orthorhombic Ca4OS3 in Pmn21, No. 31 by HSE => volume 25.3 Å³/atom
monoclinic Hg4S3Te in Cm, No. 8 by GGA-PBEsol => volume 27.4 Å³/atom
orthorhombic Al4NP2As in Pmm2, No. 25, +0.5% axial strain in the [001] direction by r²SCAN => lowest optical phonon at the zone centre (negative if imaginary) 103.8 cm⁻¹
rhombohedral Sc3In3BN7 in R3m, No. 160 by GGA-PBEsol => volume 11.0 Å³/atom
cubic Cs2GeF6 in Fm-3m, No. 225 by GGA-PBEsol (remark: without LO-TO splitting) => highest zone-center phonon 593 cm-1 [lab value: highest zone-centre phonon 614 cm⁻¹ (powder, Raman)]
TaRu3Si2 in P4/mmm by r²SCAN => formation energy -0.59 eV/atom
tetragonal Al2SbAs in P4/mmm, No. 123 by HSE03 (remark: doubtful: the cell and its end members may not have kept one structure) => energy of mixing from AlAs and AlSb in the Fm-3m structure 70.46 meV/atom
tetragonal Rb2RuO2Cl4 in I4/mmm, No. 139, cell parameters taken from Cs2RuO2Cl4 by GGA-PBEsol (remark: doubtful: two programs disagree under PBEsol) => lowest optical phonon at the zone centre (negative if imaginary) -112.9 cm⁻¹
FeIr2Al3 in P4/mmm by GGA-PBEsol => formation energy -0.77 eV/atom
monoclinic La2Ag3Ga in Cm, No. 8 by PET-OMat-S (machine-learned potential) (remark: without LO-TO splitting) => highest zone-center phonon 163 cm-1
tetragonal Ta2Mo3 in I4/mmm, No. 139 by r²SCAN => formation energy -0.20 eV/atom
wurtzite GaAs in P63mc by HSE => lowest optical phonon at the zone centre (negative if imaginary) 61.20 cm⁻¹